Computed values

Crystal, Space group, Case, Method, Remark, Highest optical phonon frequency at Γ [1/cm], expt.
IrMn3, Pm-3m, -, GGA-PBEsol, without LO-TO splitting, 273, -
Pt2Pd3, I4/mmm, +0.5% biaxial strain in the (110) plane, SevenNet-l3i5 (machine-learned potential), without LO-TO splitting, 169, -
AlB2N3, I-4m2, at a pressure of 6 GPa, r²SCAN, without LO-TO splitting, 1147, -
MgAuGaSe3, Cm, -, PET-MAD-S 1.6 (machine-learned potential), without LO-TO splitting, 294, -
In3GaAl2N6, P3m1, "+2.4% biaxial strain in the (0001) plane, other dimensions held", PET-OMAD-S (machine-learned potential), without LO-TO splitting, 732, -
SSe2TeZr2, Cm, -0.5% [010] uniaxial strain, r²SCAN+D3(BJ), without LO-TO splitting, 301, -
bixbyite Al2O3, Ia-3, -, r²SCAN, without LO-TO splitting, 824, "Al2O3 (corundum, R-3c): highest zone-centre phonon = 751 cm⁻¹ (ceramic, Raman backscattering)"
MgNi2Zr, Fm-3m, sheared by +1.5% between the [001] and [110] axes, HSE, without LO-TO splitting, 300, -